Crystal  Symmetry  Case  Functional  Calculated energy band gap [eV]  expt.
Ag1 Cs1 O1  #139  keeping the RbAgO lattice  HSE06@PBE  2.79  -
Cd2 Hg1 S3  #186  keeping the HgMg$_2$S$_3$ lattice  DFT (PBE)  0.52  -
lithium metagallate  #123  +1.6% [001] uniaxial strain  PBEsol+D3(BJ)  0.62  unstrained LiGaO2 (Pna21): band gap 5.2 eV
As1 Fe1 Os1 Sb3  #6  -3% [010] uniaxial strain  DFT (PBEsol)  0.00  -
wurtzite LiF  P63mc  +1% biaxial strain in the (11-20) plane  GLLB-SC  13.55  unstrained LiF (Fm-3m): band gap 14.0 eV
Ag5 I2 P1 S4  #38  ε$_{biax}$ = +1% in the (001) plane  HSE06@PBE  1.99  -
C1 F1 K1 O3 Sr1  #187  -  DFT (PBE)  4.08  optical gap 6.36 eV (single crystal, UV transmission cut-off wavelength)
As1 Br1 Ca1 Mg1  #25  keeping the CaMgAsI lattice  DFT (r2SCAN)  1.27  -
sodium orthophosphate  #121  -  DFT (LDA)  3.96  -
Li2 Nb1 O6 Ta1  #146  P = 4.5 GPa  HSE06@PBE  5.57  -
Co3Ni3Cd2N2  Pmmm  +4.5% uniaxial strain along [100]  DFT (PBE)  0.00  -
O6 Pb2 Sn1 Ti1  #25  -  optB88-vdW  1.68  -